Calculations on CuInSSe (Cc) with MACE-MPA-0+D3(BJ) (machine-learned potential) yield a shear modulus (VRH average) of 20.27 GPa and a Hill-averaged Young's modulus of 55.18 GPa. Calculations on SrCa3Pb12 (Im-3m) with PET-OMAD-S (machine-learned potential) yield a shear modulus (VRH average) of 14.96 GPa, a Hill-averaged Young's modulus of 39.81 GPa, a max. Γ phonon freq. (computed cell) of 141.3 cm^-1, an E_mix (ref. SrPb3 and CaPb3, both Pm-3m) of -0.268 meV per atom, a Hill-averaged Poisson ratio of 0.331 and a polycrystalline longitudinal sound velocity of 2.481 km/s. With DFT-PBEsol, we obtain for Na9Sb2P (Immm) a shear modulus (VRH average) of 13.47 GPa, a Hill-averaged Young's modulus of 33.86 GPa, a max. Γ phonon freq. (computed cell) of 226.2 cm^-1, an E_mix (ref. Na3P and Na3Sb, both Fm-3m) of 1.880 meV per atom, a Hill-averaged Poisson ratio of 0.257 and a polycrystalline longitudinal sound velocity of 3.868 km/s. With DFT-PBEsol, we obtain for B1 CdO a shear modulus (VRH average) of 49.02 GPa, a Hill-averaged Young's modulus of 132.3 GPa, a C11 of 217.2 GPa, a C12 of 110.6 GPa, a C44 of 46.37 GPa and a Hill-averaged Poisson ratio of 0.349. Calculations on In3GaP4 (#6) with PET-MAD-S 1.6 (machine-learned potential) yield a shear modulus (VRH average) of 34.77 GPa, a Hill-averaged Young's modulus of 89.07 GPa, a Hill-averaged Poisson ratio of 0.281, a theoretical Vickers hardness (Hv, empirical model) of 5.251 GPa, a polycrystalline longitudinal sound velocity of 4.980 km/s and a speed of sound (shear waves, polycrystal) of 2.749 km/s. Calculations on CsI (Fm-3m) with PBE+D4 yield a shear modulus (VRH average) of 4.17 GPa, a Hill-averaged Young's modulus of 10.93 GPa, a C11 of 24.55 GPa, a C12 of 2.12 GPa, a C44 of 1.83 GPa and a Hill-averaged Poisson ratio of 0.310. Experimentally, CsI (CsCl type, Pm-3m) has a Poisson's ratio of 0.26. Experimentally, CsI (Pm-3m) has a shear modulus of 7.2 GPa and a Young's modulus of 18 GPa. Calculations on tetragonal SrTiO3 (I4/mcm) with rigid-ion Morse (force field) (remark: doubtful) yield a shear modulus (VRH average) of 96.28 GPa, a Hill-averaged Young's modulus of 242.7 GPa, a C11 of 316.3 GPa, a C12 of 64.47 GPa, a C13 of 125.9 GPa and a C33 of 255.3 GPa. In experiments on SrTiO3 (Pm-3m), the shear modulus is 116.8 GPa and the Young's modulus is 285 GPa. Calculations on TaNb2P3 (#5) with PET-OMAD-S+D3(BJ) (machine-learned potential) yield a shear modulus (VRH average) of 106.2 GPa, a Hill-averaged Young's modulus of 270.8 GPa and a Hill-averaged Poisson ratio of 0.275.